Simulation summary

With r2SCAN+D3(BJ), we obtain for cadmium monoxide [Fm$\bar{3}$m] a mean atomic volume of 13.0 Å3/atom. As measured, CdO (Fm-3m) has a volume of 12.95 Å³/atom (diffraction).

Calculations on a (100)-oriented surface of AsCa$_{2}$CdSb [Cmc2$_{1}$] (6.6 Å thick) with HSEsol yield a computed min. direct gap of 0.731 eV.

With SevenNet-l3i5 (machine-learned potential), we obtain for an In dopant on a Sb site (In$_{\mathrm{Sb}}$) in As$_{2}$SbSn$_{4}$ [I$\bar{4}$2m] (1 in every 5 substituted) a substitution energy E$_{sub}$ of 0.40 eV.

With DFT-HSE06, we obtain for a neutral Ge-on-Se antisite (site 1 of 4) in KLaGeSe4 [P21] (28-atom cell, from the pure elements) (remark: doubtful: it includes the strain energy of another functional's geometry) a defect formation enthalpy ΔH$_{f}$ of 3.35 eV.

With DFT-HSE06, we obtain for the neutral Pt self-interstitial (Pt$_{\mathrm{i}}$) in AsO$_{6}$PbPt [P312] (27-atom simulation cell) a density of states within about 0.4 eV of the Fermi energy of 0.165 states/eV per atom.

Calculations on a neutral Pt-on-Ga antisite (site 1 of 3) in Sr2Ir3PtGa4 [P-4m2] (30-atom cell, from the pure elements) with DFT-r2SCAN yield a defect formation enthalpy ΔH$_{f}$ of 1.07 eV.

With DFT-PBEsol, we obtain for a (100)-oriented surface of BeHgS$_{2}$ [Pmn2$_{1}$] (5.5 Å thick) a computed min. direct gap of 2.126 eV.

With DFT-PBEsol, we obtain for SnZn$_{2}$Zr$_{5}$ [Fmmm] a density of states within about 0.4 eV of the Fermi energy of 1.338 states/eV per atom.